Calculated properties

Crystal & Symmetry & System & Method & Volume [Å³ per atom] & measured \\
\hline
Co2Ni2GeSi3 & No. 6 & - & GFN1-xTB (tight binding) & 12.9 & - \\
sodium nitride NaN3 & No. 12 & at a pressure of 3 GPa & PBEsol & 12.6 & - \\
zinc blende SiGe & No. 216 & - & LDA & 20.8 & - \\
tantalum niobium phosphide TaNbP2 & No. 7 & (001) biaxial strain, ε = -1% & PBEsol & 15.3 & - \\
In5PAs4 & No. 8 & - & GFN1-xTB (tight binding) & 27.8 & - \\
lanthanum bismuth gallium oxide LaBiGa2O6 & No. 123 & at a pressure of 10 GPa & PBE & 11.4 & - \\
rutile MoO2 & - & ε_[110] = -1%, uniaxial & PBE & 11.5 & unstrained MoO2 (P42/mnm): volume = 11.02 Å³/atom (diffraction) \\
magnesium indium nitride Mg2InN & No. 63 & - & PBE & 17.4 & - \\
PbF2 & Fm-3m & - & PBE & 18.0 & volume = 18.02 Å³/atom (diffraction) \\
NdZnSbO & No. 129 & (001) biaxial strain, ε = +1.5% & MACE-MPA-0 (machine-learned potential) & 21.4 & - \\
YAgOS & I-4m2 & at 4 GPa & PBE & 17.5 & - \\
wurtzite CdSe & P63mc & at 4 GPa & LDA & 25.7 & CdSe (P63mc) at ambient pressure: volume = 28.05 Å³/atom (diffraction) \\
MgPd6Au & P4/mmm & - & PBEsol & 15.0 & - \\
lutetium aluminum oxide LuAlO3 & No. 167 & - & revPBE+D3(BJ) & 10.0 & - \\
SnGeSi6 & No. 8 & (010) biaxial strain, ε = +0.8% & PBE & 22.9 & - \\
tungsten molybdenum nitride WMo3N4 & No. 187 & ε_[0001] = -4.5%, uniaxial & MACE-MPA-0 (machine-learned potential) & 9.7 & - \\
europium nickel germanide EuNi9Ge4 & No. 140 & - & PBE+U & 13.4 & - \\
AlGa4P3As2 & No. 160 & - & GFN1-xTB (tight binding) & 22.7 & - \\
3C-GeC & - & (001) biaxial strain, ε = +1% & revPBE+D3(BJ) & 12.0 & - \\
In2PAs & No. 115 & - & LDA & 25.9 & - \\
calcium magnesium fluoride Ca3MgF8 & No. 65 & - & PBEsol & 12.5 & - \\
LiSbTi2S6 & No. 146 & ε_[0001] = -0.75%, uniaxial & SevenNet-l3i5 (machine-learned potential) & 20.0 & - \\
YCuOSe & No. 160 & - & PBEsol & 17.4 & - \\
iron palladium nitride Fe3PdN & No. 221 & (001) biaxial strain, ε = +1.2% & MACE-MPA-0 (machine-learned potential) & 11.4 & - \\